DFT results

Ni9Sn2Sb (space group I4/mmm), [100] axis strained by +3%, remaining dimensions unchanged
functional: DFT (LDA)
computed energy band gap: 0.00 eV

Y2GaInN4 (space group Cm), on the lattice of Y2ScInN4
functional: DFT-PBE
mean distance to the closest neighbouring atom: 2.207 Å
average of the 6 shortest interatomic distances from the Ga site: 2.368 Å

Pb2AlNbO6 (space group P4/mmm), biaxially strained by +0.5% in the (001) plane
functional: DFT (LDA)
a: 3.934 Å
cell parameter along the c axis: 7.706 Å
calculated density: 8.774 g/cc
mean distance to the closest neighbouring atom: 2.067 Å
minimum distance from Al to its nearest neighbors: 1.891 Å
longest Al–X distance (X = first-shell neighbor): 1.967 Å

AlB3N4 (space group Pm), under +3.6% shear between [100] and [010]
functional: DFT (LDA)
reciprocal of the direction-averaged inverse hole effective mass: 0.962 m_e

LuNi4P2 (space group P4_2/mnm), biaxially strained by +1.5% in the (100) plane
functional: MACE-MPA-0 (machine-learned potential)
strain-induced change in total energy: 4.262 meV per atom
average in-plane stress (σ_xx + σ_yy)/2 (tensile > 0): 3.504 GPa

TaSbO5 (space group I4mm), at 20 GPa
functional: optB86b-vdW
m_e*: 0.98 m_e

LiCrS2 (space group P-3m1)
functional: PBEsol+U
remark: not the ground state
magnetic moment per atom: 0.75 Bohr magnetons per atom

SbNbO4 (space group Pna21), +1% biaxial strain in the (001) plane, other dimensions held
functional: HSE06@PBE
computed smallest valence-to-conduction band gap at the same k-point: 4.170 eV
experimental value: unstrained SbNbO4 (Pna21): band gap = 3.1 eV (powder, diffuse reflectance)

CoIrNiSi6 (space group P3m1)
functional: MACE-MPA-0 (machine-learned potential)
C44: 47.03 GPa
polycrystalline Poisson's ratio ν (Hill average): 0.383
longitudinal sound speed in the polycrystalline material: 6.089 km/s
v_t (polycrystal): 2.654 km/s
Debye temperature from elastic constants: 370.3 K

tetragonal MoSi2, biaxially strained by +1.5% in the (110) plane
functional: MACE-MPA-0 (machine-learned potential)
lowest zone-centre optic mode frequency (negative when imaginary): 230.2 cm^-1

Pt3Zn3Sn2 (space group Pmm2), -2% uniaxial strain along [100]
functional: DFT-r2SCAN
V/N: 16.7 A^3/atom

ZnGe2HfO5 (space group P3m1)
functional: rVV10
remark: doubtful: the gap is so narrow that the bands may be inverted
reciprocal of the direction-averaged inverse hole effective mass: 0.709 m_e

delafossite AgInO2 (space group R-3m)
functional: HSE06@PBE
computed smallest valence-to-conduction band gap at the same k-point: 2.527 eV
experimental value: smallest direct gap = 3.0 eV (3-layer polytype, powder, diffuse reflectance)

TaW2MoN4 (space group P3m1), biaxially strained by +1.2% in the (0001) plane
functional: DFT-PBEsol
a: 3.004 Å
cell parameter along the c axis: 12.35 Å
calculated density: 12.05 g/cc
mean distance to the closest neighbouring atom: 1.970 Å
minimum distance from W to its nearest neighbors: 1.952 Å
longest W–X distance (X = first-shell neighbor): 2.087 Å

MgSn3Se4 (space group Pmmm), at a pressure of 4.5 GPa
functional: rev-vdW-DF2
calculated density: 5.990 g/cc
mean distance to the closest neighbouring atom: 2.791 Å
average of the 4 shortest interatomic distances from the Se site: 2.862 Å

ZnMnTe2 (space group Pmmm), +2.25% biaxial strain parallel to (010), zero out-of-plane strain
functional: DFT (LDA)
electronic density of states near the Fermi level (within about 0.4 eV): 0.394 states/eV per atom
largest atomic spin magnetic moment: 3.786 μ_B
strain-induced change in total energy: 9.665 meV per atom
average in-plane stress (σ_xx + σ_yy)/2 (tensile > 0): 3.095 GPa